First-principles data

Sb3InO4S2 (Amm2), at 8 GPa; PBEsol; lattice constant a 5.074 Å; unit cell dimension b 5.076 Å; unit-cell parameter c 11.28 Å; density 6.952 g/cm^3; average nearest-neighbour interatomic distance 2.283 Å; average distance from the S site to its first coordination shell 3.187 Å
ordered Hf0.5Zr0.5NiSi2 (Pm), (001) in-plane biaxial strain of +3%; LDA; lattice constant a 5.276 Å; unit cell dimension b 3.931 Å; unit-cell parameter c 5.408 Å; density 7.395 g/cm^3; average nearest-neighbour interatomic distance 2.452 Å; minimum first-shell coordination distance d_min of Ni 2.347 Å
WMoP2I2 (Pmc21), at 2 GPa; r2SCAN+D3(BJ); lattice constant a 3.406 Å; unit cell dimension b 12.31 Å; unit-cell parameter c 6.141 Å; density 7.684 g/cm^3; average nearest-neighbour interatomic distance 2.518 Å; minimum first-shell coordination distance d_min of W 2.416 Å
SnGeSi4O12 (C2), (001) in-plane biaxial strain of -2%; PBE; lattice constant a 14.13 Å; unit cell dimension b 4.881 Å; unit-cell parameter c 9.084 Å; density 3.335 g/cm^3; average nearest-neighbour interatomic distance 1.655 Å; minimum first-shell coordination distance d_min of Si 1.624 Å
ordered In1.5Ga0.5O3 (R3), (0001) in-plane biaxial strain of -1.5%; PBEsol; lattice constant a 5.299 Å; unit-cell parameter c 14.41 Å; density 7.254 g/cm^3; average nearest-neighbour interatomic distance 2.034 Å; minimum first-shell coordination distance d_min of O 1.959 Å; longest O–X distance (X = first-shell neighbor) 2.258 Å
KScZr2O6 (Amm2); r2SCAN; lattice constant a 8.225 Å; unit cell dimension b 5.716 Å; unit-cell parameter c 6.008 Å; density 4.262 g/cm^3; average nearest-neighbour interatomic distance 2.096 Å
HfTaNbN3 (Imm2), at 16 GPa; PBEsol; lattice constant a 3.061 Å; unit cell dimension b 4.339 Å; unit-cell parameter c 9.317 Å; density 13.27 g/cm^3; average nearest-neighbour interatomic distance 2.155 Å
InGa3Se2S2 (P3m1), -1.5% biaxial strain in the (0001) plane; PBE+D3(BJ); lattice constant a 3.699 Å; unit-cell parameter c 16.04 Å; density 4.772 g/cm^3; average nearest-neighbour interatomic distance 2.448 Å; minimum first-shell coordination distance d_min of Ga 2.380 Å; longest Ga–X distance (X = first-shell neighbor) 2.613 Å
ordered Sn0.375Si0.625 (R3m); LDA; lattice constant a 4.116 Å; unit-cell parameter c 40.31 Å; density 4.182 g/cm^3; average nearest-neighbour interatomic distance 2.429 Å; minimum first-shell coordination distance d_min of Si 2.327 Å; longest Si–X distance (X = first-shell neighbor) 2.584 Å
rock-salt TiN (Fm-3m), at 6 GPa; PBEsol; lattice constant a 4.178 Å; density 5.636 g/cm^3; average nearest-neighbour interatomic distance 2.089 Å; minimum first-shell coordination distance d_min of N 2.089 Å; longest N–X distance (X = first-shell neighbor) 2.089 Å; volume strain ε_V -1.900 %; vs lab value: TiN (Fm-3m) at ambient pressure: a = 4.23 Å; TiN (osbornite (halite group), Fm-3m) at ambient pressure: density = 5.25 g/cm³
ordered W0.25Mo0.75S0.75Se1.25 (Pm); PBE+D3(BJ); lattice constant a 5.591 Å; unit cell dimension b 3.231 Å; unit-cell parameter c 12.55 Å; density 7.051 g/cm^3; average nearest-neighbour interatomic distance 2.453 Å; β angle of the conventional unit cell 90.45 °
B-niobium pentoxide (C2/c), uniaxial strain ∥ [010]: +0.8%; PBEsol; lattice constant a 12.76 Å; unit cell dimension b 4.925 Å; unit-cell parameter c 5.537 Å; density 5.234 g/cm^3; average nearest-neighbour interatomic distance 1.861 Å; minimum first-shell coordination distance d_min of O 1.803 Å; vs lab value: Nb2O5 (C2/c): a = 12.73 Å (crystal structure determination, on the paper's own axes); unstrained Nb2O5 (B, C2/c): density = 5.29 g/cm³ (X-ray)
PdNi7 (P2/m), (001) in-plane biaxial strain of +3%; PBEsol; lattice constant a 4.436 Å; unit cell dimension b 2.592 Å; unit-cell parameter c 8.099 Å; density 9.395 g/cm^3; average nearest-neighbour interatomic distance 2.448 Å; minimum first-shell coordination distance d_min of Pd 2.541 Å
Ga2AlPAs2 (Imm2), uniaxial strain ∥ [001]: +1.2%; PBE; lattice constant a 3.991 Å; unit cell dimension b 11.97 Å; unit-cell parameter c 5.726 Å; density 4.216 g/cm^3; average nearest-neighbour interatomic distance 2.427 Å; minimum first-shell coordination distance d_min of P 2.398 Å
ordered Cd0.5Zn0.5O (R3m), at 4 GPa; PBEsol; lattice constant a 3.321 Å; unit-cell parameter c 16.93 Å; density 6.463 g/cm^3; average nearest-neighbour interatomic distance 1.998 Å; minimum first-shell coordination distance d_min of O 1.919 Å; longest O–X distance (X = first-shell neighbor) 2.167 Å
ordered PtS0.5SeTe0.5 (Pm), (100) in-plane biaxial strain of -1.2%; PBE+D3(BJ); lattice constant a 5.017 Å; unit cell dimension b 3.746 Å; unit-cell parameter c 6.480 Å; density 9.652 g/cm^3; average nearest-neighbour interatomic distance 2.482 Å; minimum first-shell coordination distance d_min of Pt 2.384 Å
ordered Mo0.75W0.25S1.25Se0.75 (P3m1), (0001) in-plane biaxial strain of -1.6%; PBE+D3(BJ); lattice constant a 3.145 Å; unit-cell parameter c 24.79 Å; density 6.796 g/cm^3; average nearest-neighbour interatomic distance 2.424 Å; minimum first-shell coordination distance d_min of Mo 2.389 Å; longest Mo–X distance (X = first-shell neighbor) 2.514 Å
Nd2Ni2In (P4/mbm); PBE; lattice constant a 7.541 Å; unit-cell parameter c 3.819 Å
CaCdCo4O8 (F-43m), at 20 GPa; PBE; lattice constant a 8.199 Å; density 6.220 g/cm^3; average nearest-neighbour interatomic distance 1.917 Å; minimum first-shell coordination distance d_min of Cd 2.068 Å; longest Cd–X distance (X = first-shell neighbor) 2.068 Å; volume strain ε_V -8.829 %
Ag3CuSn2 (Immm); r2SCAN; lattice constant a 4.171 Å; unit cell dimension b 4.268 Å; unit-cell parameter c 13.18 Å; density 8.839 g/cm^3; average nearest-neighbour interatomic distance 2.805 Å
Cd2Zn3S3Se2 (R3m), +1.6% biaxial strain in the (0001) plane; LDA; lattice constant a 4.013 Å; unit-cell parameter c 48.24 Å; density 4.998 g/cm^3; average nearest-neighbour interatomic distance 2.410 Å; minimum first-shell coordination distance d_min of Zn 2.291 Å; longest Zn–X distance (X = first-shell neighbor) 2.442 Å
ScYAl2N4 (P2/m), -3% biaxial strain in the (010) plane; PBEsol; lattice constant a 5.161 Å; unit cell dimension b 3.177 Å; unit-cell parameter c 5.238 Å; density 5.007 g/cm^3; average nearest-neighbour interatomic distance 2.082 Å; minimum first-shell coordination distance d_min of N 2.002 Å
yttrium fluoride (YF3) (Pnma), (001) in-plane biaxial strain of +1.5%; PBE; lattice constant a 6.286 Å; unit cell dimension b 7.025 Å; unit-cell parameter c 4.664 Å; density 4.705 g/cm^3; average nearest-neighbour interatomic distance 2.268 Å; minimum first-shell coordination distance d_min of Y 2.223 Å; vs lab value: YF3 (Pnma): a = 6.354, b = 6.854, c = 4.395 Å (diffraction, on the paper's own axes); unstrained YF3 (Pnma): density = 5.07 g/cm³
ordered W0.5Mo0.5GeSi (C2/m), (010) in-plane biaxial strain of -1.5%; PBEsol; lattice constant a 8.493 Å; unit cell dimension b 3.283 Å; unit-cell parameter c 6.412 Å; density 9.642 g/cm^3; average nearest-neighbour interatomic distance 2.603 Å; minimum first-shell coordination distance d_min of Mo 2.637 Å